crystal & symmetry & system & method & remark & highest phonon wavenumber at q = 0 (without LO–TO splitting) [1/cm] & measured \\
\hline
Li$_{2}$RhO$_{2}$F & #164 & - & GGA-PBEsol & without LO-TO splitting & 577 & - \\
cobalt silicide (Co$_{4}$Si) & #87 & - & MACE-MPA-0 (machine-learned potential) & without LO-TO splitting & 268 & - \\
Ca$_{2}$BiSbO$_{6}$ & #148 & - & r²SCAN & without LO-TO splitting & 677 & - \\
tungsten(IV) oxide & #225 & - & WC & without LO-TO splitting & 551 & - \\
ZrPt2Ni & P4/mmm & - & EAM (force field) & doubtful: it relaxed to a cell whose proportions differ from the given one's by over 8%; without LO-TO splitting & 233 & - \\
magnesium silicide (MgSi$_{2}$) & #166 & - & GGA-PBEsol & without LO-TO splitting & 440 & - \\
lutetium tungsten oxide (LuWO$_{4}$) & #65 & - & GGA-PBEsol & without LO-TO splitting & 790 & - \\
cesium potassium palladium oxide (CsKPdO$_{2}$) & #12 & - & MACE-MPA-0 (machine-learned potential) & without LO-TO splitting & 429 & - \\
intermetallic TaIrCoNi & #119 & in the TaIrPtNi lattice & GGA-PBEsol & without LO-TO splitting & 165 & - \\
ZnTlAlSe3Te & P1 & - & r²SCAN & without LO-TO splitting & 349 & - \\
ε-dititanium nitride & - & (110) biaxial strain, ε$_{∥}$ = -3%, ε$_{⊥}$ = 0 & GGA-PBEsol & without LO-TO splitting & 743 & - \\
wurtzite BAs & P63mc & +1% biaxial strain in the (10-10) plane & r²SCAN & without LO-TO splitting & 694 & unstrained BAs (zinc blende, F-43m): highest zone-centre phonon 698 cm⁻¹ (single crystal, 294 K, Raman spectroscopy) \\
Ba$_{2}$FeO$_{2}$F$_{2}$ & #139 & in the Sr$_{2}$FeO$_{2}$F$_{2}$ lattice & GGA-PBEsol & without LO-TO splitting & 468 & - \\
CaLaPd2As2 & P-3m1 & +3.6% uniaxial strain along [11-20], other dimensions held & GGA-PBEsol & without LO-TO splitting & 207 & - \\
MgCdZnMoO$_{6}$ & #146 & - & r2SCAN+D3(BJ)-ATM & without LO-TO splitting & 805 & - \\
iron gallium carbide (Fe$_{2}$GaC) & #12 & - & HSE & not the ground state; without LO-TO splitting & 619 & - \\
Ga2Al3N3P2 & R3m & - & GGA-PBEsol & without LO-TO splitting & 690 & - \\
intermetallic NbRu$_{5}$Al$_{4}$ & #123 & - & HSE & without LO-TO splitting & 375 & - \\
intermetallic RuAl$_{3}$ & #223 & - & PET-OMAD-S (machine-learned potential) & without LO-TO splitting & 581 & - \\
yttrium manganese tin silicide (Y$_{2}$Mn$_{4}$SnSi$_{3}$) & #38 & - & GGA-PBEsol & without LO-TO splitting & 416 & - \\
cadmium zinc oxide (CdZnO$_{2}$) & #31 & - & r²SCAN & without LO-TO splitting & 543 & - \\
Rb2NaTlI4 & P2/m & - & GGA-PBEsol & without LO-TO splitting & 112 & - \\
GePbCSn & #9 & under an applied pressure of 5 GPa & r²SCAN & without LO-TO splitting & 592 & - \\
caesium hexafluoroosmate(V) & #148 & +3% [1$\bar{1}$00] uniaxial strain & PET-OMat-S (machine-learned potential) & without LO-TO splitting & 626 & - \\